Simulation summary

PET-OMat-S (machine-learned potential) gives tetragonal C2 Ta1 V1 (I4_1/amd, tetragonal) (remark: without LO-TO splitting) a highest zone-center phonon frequency of 654 cm⁻¹. PET-OMAD-S (machine-learned potential) gives CsCl-type YRh (remark: without LO-TO splitting) a highest zone-center phonon frequency of 148 cm⁻¹. GGA-PBEsol gives rocksalt VN (remark: without LO-TO splitting) a highest zone-center phonon frequency of 391 cm⁻¹. SevenNet-0 (machine-learned potential) gives wurtzite GaSb (P63mc) (-1% uniaxial strain along [11-20]) (remark: without LO-TO splitting) a highest zone-center phonon frequency of 184 cm⁻¹. In the lab, GaSb (F-43m) shows a highest zone-centre phonon of 226 cm⁻¹ (by Raman scattering, on a bulk sample). PET-OMat-S (machine-learned potential) predicts that hexagonal Br3 Cs1 Zn1 (P6_3/mmc, hexagonal) (remark: without LO-TO splitting) has a highest zone-center phonon frequency of 181 cm⁻¹. LDA predicts that cubic Ag1 Cd1 (Fd-3m, cubic) (remark: without LO-TO splitting) has a highest zone-center phonon frequency of 151 cm⁻¹. SevenNet-0 (machine-learned potential) predicts that cubic NaTaO3 (Pm-3m, cubic) (remark: without LO-TO splitting) has a highest zone-center phonon frequency of 553 cm⁻¹. GGA-PBEsol gives rhombohedral ordered Mg0.5Zn0.5Se (R-3m, rhombohedral) (ε_[0001] = -2%, uniaxial) (remark: without LO-TO splitting) a highest zone-center phonon frequency of 289 cm⁻¹. r²SCAN predicts that trigonal Al3 As5 Ga3 Sb1 (P3m1, trigonal) ((0001) in-plane biaxial strain of +1%) (remark: without LO-TO splitting) has a highest zone-center phonon frequency of 377 cm⁻¹. PET-OMat-S (machine-learned potential) predicts that tetragonal As1 Li1 O4 Zn1 (I-4, tetragonal) (remark: without LO-TO splitting) has a highest zone-center phonon frequency of 767 cm⁻¹. GGA-PBE predicts that monoclinic Cd1 Hg2 Te3 (C2, monoclinic) (ε_[100] = +3%, uniaxial) (remark: without LO-TO splitting) has a highest zone-center phonon frequency of 171 cm⁻¹. SevenNet-0 (machine-learned potential) gives PdPtNi2 (P2/m) (remark: without LO-TO splitting) a highest zone-center phonon frequency of 242 cm⁻¹.